- SbS2 (C2/m, #12), -0.5% (001) biaxial strain: optB86b-vdW average volume per atom 22.8 Å³/atom
- tetragonal strontium carbide (I4/mmm, #139), +0.5% (100) biaxial strain: DFT-LDA average volume per atom 17.9 Å³/atom [experiment: unstrained SrC2 (I4/mmm): volume = 19.09 Å³/atom (diffraction)]
- MgCu2PbTe4 (I-42m): PET-OMat-S (machine-learned potential) average volume per atom 31.5 Å³/atom
- ordered InSe0.75S0.25 (R3m, #160), +1% (0001) biaxial strain: rVV10 average volume per atom 30.1 Å³/atom